PET-OMAD-S (machine-learned potential) run on In₃Al₂AsSb₄ (Cm), neutral aluminum antisite on the indium site (site 3 of 3), pure-element reservoirs, 30-atom supercell finished: defect formation energy = -0.10 eV
DFT (PBEsol) run on magnesium zinc oxide MgZnO₂ (P4/mmm), (110)-oriented surface, film thickness 6.4 Å finished: ionization energy = 4.54 eV
DFT (PBE) run on Ir₂Ni intermetallic, slab model of the (0001) surface, ~13 Å thick ({111} of the parent cubic lattice), outermost Ir replaced by Rh finished: mean distance to the nearest neighbour = 2.572 Å, height between the outermost atoms = 10.47 Å, distance from a replaced site to the nearest atom of the rest of the film = 2.557 Å
r2SCAN meta-GGA run on tin carbide SnC (P6₃mc), nitrogen dopant on a carbon site (site 2 of 3), 1/18 substitution finished: lattice constant a = 3.570 Å, lattice constant c = 17.52 Å, mean distance from the doped site to its 4 nearest neighbours = 2.202 Å, change in volume per atom = 0.255 %
DFT (PBE) run on Fe (Fd3̄m) finished: volume = 12.2 Å³/atom; vs experimental value: Fe (Im-3m): volume = 11.73 Å³/atom (diffraction)
DFT (PBEsol) run on indium gallium nitride InGaN₂ (Cm), (010)-oriented surface, film thickness 6.7 Å finished: surface energy = 1.50 J/m2
DFT (PBE) run on Ga2AlAs2Sb (P3m1), Fe substituting for Ga (next to 1 As and 3 Sb), 1 in 8 (remark: doubtful: the moment doesn't fit the electron count, so bands are partly filled on this k-mesh) finished: net spin moment of the cell = 3.222 μB, largest spin moment on one atom = 2.614 μB
DFT (PBEsol) run on CrFe₂ intermetallic (P3̄m1), (101̄0)-oriented surface, film thickness 3.4 Å (remark: doubtful) finished: mean distance to the nearest neighbour = 2.283 Å, distance between the film's outermost nuclei = 2.098 Å, shortest distance between two atoms = 2.233 Å